Computed values

formula, space group, method, distance from the electrons' edge to the other spin's [eV], electrons' distance to the next band at their edge [eV], "holes' least distance to the next band, among the states near their edge [eV]", hole mass in the lightest direction [mₑ], hole mass in the heaviest direction [mₑ], distance from the holes' edge to the other spin's [eV], expt.
Ag2BeSiO4, "Pca21, No. 29", "a calculation of effective masses (r2SCAN on HSE06's structure, without spin-orbit coupling)", 0.00, 1.17, 0.00, 2.29, 4.12, 0.00, -
PbB4O7, "Pmn21, No. 31", "a calculation of effective masses (r2SCAN on HSE06's structure, without spin-orbit coupling)", 0.00, 1.07, 0.17, 1.51, 2.59, 0.00, -
La3MgAlS7, "P63, No. 173", "a calculation of effective masses (r2SCAN on HSE06's structure, without spin-orbit coupling)", 0.00, 0.41, 0.00, 1.22, 1.36, 0.00, -
SrCaPb, "Pnma, No. 62", DFT (r2SCAN), 0.00, 0.41, 0.23, 0.16, 1.82, 0.00, -
Bi2Ge2Se5, "P-3m1, No. 164", DFT (r2SCAN), 0.00, 0.68, 0.54, 0.13, 0.35, 0.00, -
SrCu2GeS4, "P3121, No. 152", "a calculation of effective masses (r2SCAN on HSE06's structure, without spin-orbit coupling)", 0.00, 0.58, 0.00, 0.81, 7.76, 0.00, -
NaGe2N3, "Cmc21, No. 36", "a calculation of effective masses (r2SCAN on HSE06's structure, without spin-orbit coupling)", 0.00, 1.98, 0.00, 1.74, 6.04, 0.00, -
BiO2, "C2/c, No. 15", DFT (r2SCAN), 0.00, 1.33, 0.15, 1.27, 4.59, 0.00, -
Li2BeSiO4, Pc, "a calculation of effective masses (r2SCAN on HSE06's structure, without spin-orbit coupling)", 0.00, 2.68, 0.00, 1.92, 7.62, 0.00, -
wurtz-stannite Cu2ZnSiS4, -, "a calculation of effective masses (r2SCAN on HSE06+D3's structure, without spin-orbit coupling)", 0.00, 0.43, 0.10, 0.57, 2.89, 0.00, -
Bi2SnSe4, "R-3m, No. 166", DFT (r2SCAN), 0.00, 1.01, 0.76, 0.18, 0.30, 0.00, -
LiTl3O2, C2/m, DFT (r2SCAN), 0.00, 1.02, 0.22, 0.81, 2.39, 0.00, -
Ca2HfO4, "Pbam, No. 55", "a calculation of effective masses (r2SCAN on HSE06's structure, without spin-orbit coupling)", 0.00, 0.51, 0.00, 1.99, 5.24, 0.00, -
In2SnO5, "Cmcm, No. 63", "a calculation of effective masses (r2SCAN on HSE06's structure, without spin-orbit coupling)", 0.00, 2.77, 0.06, 0.88, 6.38, 0.00, -
CaPbTe2, "R-3m, No. 166", DFT (r2SCAN), 0.00, 0.31, 0.57, 0.28, 0.42, 0.00, -
BiInTe, "Pnma, No. 62", DFT (r2SCAN), 0.00, 1.52, 0.03, 0.35, 3.05, 0.00, -
ZnB4O7, "Cmcm, No. 63", "a calculation of effective masses (r2SCAN on HSE06's structure, without spin-orbit coupling)", 0.00, 0.46, 0.16, 1.18, 2.26, 0.00, -
Ag2ZnSiO4, "Pc, No. 7", "a calculation of effective masses (r2SCAN on HSE06's structure, without spin-orbit coupling)", 0.00, 3.45, 0.00, 2.78, 12.28, 0.00, -
NaCl-type BaO, -, "a calculation of effective masses (r2SCAN on HSE06's structure, without spin-orbit coupling)", 0.00, 4.28, 0.15, 1.03, 1.03, 0.00, -
β-PbO, -, DFT (r2SCAN), 0.00, 0.23, 0.05, 3.07, 3.74, 0.00, -
Bi2O2Se, "I4/mmm, No. 139", DFT (r2SCAN), 0.00, 3.95, 0.15, 0.49, 16.9, 0.00, "hole mass = 0.3 m_e (single crystal, transverse, ARPES)"
Zn2SnS4, "I-42m, No. 121", "a calculation of effective masses (r2SCAN on HSE06's structure, without spin-orbit coupling)", 0.00, 1.37, 0.00, 1.00, 1.03, 0.00, -
NaNd3GeS7, P63, "a calculation of effective masses (r2SCAN on HSE06's structure, without spin-orbit coupling)", 0.00, 0.55, 0.00, 1.43, 1.71, 0.00, -